compound  space group  system  method  remark  result  experiment
PbLiN  P63mc, no. 186  -  hybrid DFT (HSE06)  -  density 7.352 g/cm3; mean nearest-neighbour (NN) spacing 2.208 Å; lattice constant a 3.370 Å; unit-cell edge length c 10.48 Å; average Pb-site bond length (3 nearest neighbors) 2.328 Å  -
AlTi4Ge  I422, no. 97  -  DFT (LDA)  -  N(E) within ~0.2 eV of E_F 0.844 states/eV per atom  -
Mo2BaO4  Imma, no. 74  -  LDA+U  -  max. atomic spin moment m_s 2.524 μB  -
Hf2AgCu  P4/mmm  -  PET-OMAD-S (machine-learned potential)  without LO-TO splitting  top zone-centre optical mode 166 cm-1  -
TaW2Mo3  P4/mmm  -  DFT-PBEsol  -  enthalpy of formation -0.10 eV atom⁻¹  -
GaHg2CuS4  I-4, no. 82  -  PBEsol+U  doubtful: the gap is so narrow that the bands may be inverted  effective mass of electrons 0.04 m_0  -
CoIrBaB2  I-4m2, no. 119  -  HSEsol  -  calculated energy gap 0.00 eV  -
SnGaCa2  Amm2, no. 38  -  MS-PBEl  -  N(E) within ~0.2 eV of E_F 0.306 states/eV per atom; Fermi velocity averaged over the Fermi surface 4.702 10⁵ m/s  -
Rh3Ti2Y  P4/mmm, no. 123  -  DFT (r2SCAN)  -  enthalpy of formation -0.83 eV atom⁻¹  -
Cu4Zn2Pt  I4/mmm, no. 139  -  LDA (VWN)  -  N(E) within ~0.2 eV of E_F 0.202 states/eV per atom  -
2H-indium arsenide  -  -  vdW-DF3-opt2  -  volume 29.0 Å³ per atom  InAs (F-43m): volume 27.79 Å³/atom (diffraction)
wurtz-kesterite copper zinc silicon sulfide  -  -  PET-OMat-S (machine-learned potential)  -  enthalpy of formation -0.56 eV atom⁻¹  -
Li2Mg2SbP  P4mm  -  DFT (LDA)  -  volume 20.3 Å³ per atom  -
chalcopyrite-type zinc silicon phosphide  -  -  DFT (r2SCAN)  -  lattice constant a 5.377 Å; unit-cell edge length c 10.47 Å; density 3.411 g/cm3; mean nearest-neighbour (NN) spacing 2.283 Å; shortest P–neighbor distance in the first coordination shell 2.256 Å; longest P–X distance (X = first-shell neighbor) 2.362 Å  a = 5.4, c = 10.44 Å, density 3.39 g/cm³ (X-ray)
Al2AgCo2  C2/m, no. 12  -  SevenNet-0 (machine-learned potential)  -  volume 14.1 Å³ per atom  -
ZnSnSe2  P63mc, no. 186  on the lattice of SnZnS2  DFT (LDA)  -  N(E) within ~0.2 eV of E_F 0.080 states/eV per atom  -